| Crystal | Symmetry | Case | Functional | Remark | Result | observed |
|---|---|---|---|---|---|---|
| Cs₂MnBr₄ | I4/mmm | - | r2SCAN | not the ground state | elastic constant C33 32.72 GPa; elastic constant C44 3.48 GPa; largest local magnetic moment (spin contribution) 4.637 μ_B; polycrystalline Poisson's ratio ν (Hill average) 0.322; longitudinal wave velocity of the polycrystalline aggregate 2.573 km/s; transverse sound velocity v_t of the polycrystalline aggregate 1.319 km/s | - |
| Ta₄Cu | I4/m | - | PBEsol | - | elastic constant C33 251.0 GPa; elastic constant C44 69.48 GPa; polycrystalline Poisson's ratio ν (Hill average) 0.391; longitudinal wave velocity of the polycrystalline aggregate 4.064 km/s; transverse sound velocity v_t of the polycrystalline aggregate 1.717 km/s; Debye temperature (elastic) 226.3 K | - |
| V₂GaSi | P6₃/mmc | - | PBEsol | - | elastic constant C33 191.5 GPa; elastic constant C44 133.4 GPa; polycrystalline Poisson's ratio ν (Hill average) 0.325 | - |
| TaRh₂Al₅ | I4/mmm | at 6 GPa | PBEsol | - | elastic constant C33 280.1 GPa; elastic constant C44 119.9 GPa; polycrystalline Poisson's ratio ν (Hill average) 0.254; longitudinal wave velocity of the polycrystalline aggregate 6.571 km/s; transverse sound velocity v_t of the polycrystalline aggregate 3.773 km/s; Debye temperature (elastic) 516.7 K | - |
| CaPb₂S₃ | P3̄m1 | on the lattice of CaSn2S3 | PBEsol | - | elastic constant C33 105.9 GPa; elastic constant C44 58.92 GPa; polycrystalline Poisson's ratio ν (Hill average) 0.287; longitudinal wave velocity of the polycrystalline aggregate 4.352 km/s; transverse sound velocity v_t of the polycrystalline aggregate 2.380 km/s; Debye temperature (elastic) 275.3 K | - |
| CaLiSeF | P4/nmm | on the lattice of SrLiSeF | PBEsol | - | elastic constant C33 61.62 GPa; elastic constant C44 11.91 GPa; polycrystalline Poisson's ratio ν (Hill average) 0.263; longitudinal wave velocity of the polycrystalline aggregate 4.259 km/s; transverse sound velocity v_t of the polycrystalline aggregate 2.415 km/s; Debye temperature (elastic) 301.6 K | - |
| La4AsTe7 | P-4m2 | - | r2SCAN | - | elastic constant C33 96.05 GPa; elastic constant C44 27.87 GPa; polycrystalline Poisson's ratio ν (Hill average) 0.282; longitudinal wave velocity of the polycrystalline aggregate 3.806 km/s; transverse sound velocity v_t of the polycrystalline aggregate 2.097 km/s; Debye temperature (elastic) 220.6 K | - |
| SrPdGe₃ | I4mm | - | r2SCAN | - | elastic constant C33 124.1 GPa; elastic constant C44 38.62 GPa; polycrystalline Poisson's ratio ν (Hill average) 0.316; longitudinal wave velocity of the polycrystalline aggregate 4.337 km/s; transverse sound velocity v_t of the polycrystalline aggregate 2.248 km/s; Debye temperature (elastic) 272.9 K | Debye temperature 268 K (polycrystal, calorimetric, low-temperature heat capacity) |
| Hf2PtSe6 | R-3 | - | r²SCAN+D3(BJ) | - | elastic constant C33 33.71 GPa; elastic constant C44 9.41 GPa; polycrystalline Poisson's ratio ν (Hill average) 0.271 | - |
| Zr₆CSn | R3̄ | - | PBEsol | - | elastic constant C33 193.9 GPa; elastic constant C44 47.18 GPa; polycrystalline Poisson's ratio ν (Hill average) 0.309; longitudinal wave velocity of the polycrystalline aggregate 5.017 km/s; transverse sound velocity v_t of the polycrystalline aggregate 2.636 km/s; Debye temperature (elastic) 322.0 K | - |
| SbI3 | P-31m | - | LDA | - | elastic constant C33 19.80 GPa; elastic constant C44 4.39 GPa; polycrystalline Poisson's ratio ν (Hill average) 0.280 | - |
| Au₂PdSn₄ | R3̄m | - | r2SCAN | - | elastic constant C33 120.3 GPa; elastic constant C44 14.20 GPa; polycrystalline Poisson's ratio ν (Hill average) 0.405; longitudinal wave velocity of the polycrystalline aggregate 3.272 km/s; transverse sound velocity v_t of the polycrystalline aggregate 1.308 km/s; Debye temperature (elastic) 155.1 K | - |
| Zr₂SiC | P6₃/mmc | - | r2SCAN | - | elastic constant C33 285.3 GPa; elastic constant C44 117.8 GPa; polycrystalline Poisson's ratio ν (Hill average) 0.238; longitudinal wave velocity of the polycrystalline aggregate 7.162 km/s; transverse sound velocity v_t of the polycrystalline aggregate 4.202 km/s; Debye temperature (elastic) 547.9 K | - |
| AgCu2Bi4 | R-3m | - | PBEsol | - | elastic constant C33 82.92 GPa; elastic constant C44 24.24 GPa; polycrystalline Poisson's ratio ν (Hill average) 0.410; longitudinal wave velocity of the polycrystalline aggregate 2.944 km/s; transverse sound velocity v_t of the polycrystalline aggregate 1.152 km/s; Debye temperature (elastic) 134.9 K | - |
| NbCu3Al2 | P63/mmc | - | PBEsol | - | elastic constant C33 274.2 GPa; elastic constant C44 47.02 GPa; polycrystalline Poisson's ratio ν (Hill average) 0.315; longitudinal wave velocity of the polycrystalline aggregate 5.883 km/s; transverse sound velocity v_t of the polycrystalline aggregate 3.055 km/s; Debye temperature (elastic) 427.0 K | - |
| CsKOsO4 | I-4 | on the lattice of CsRbOsO4 | PBEsol | - | elastic constant C33 17.49 GPa; elastic constant C44 3.02 GPa; polycrystalline Poisson's ratio ν (Hill average) 0.343; longitudinal wave velocity of the polycrystalline aggregate 2.201 km/s; transverse sound velocity v_t of the polycrystalline aggregate 1.076 km/s; Debye temperature (elastic) 121.0 K | - |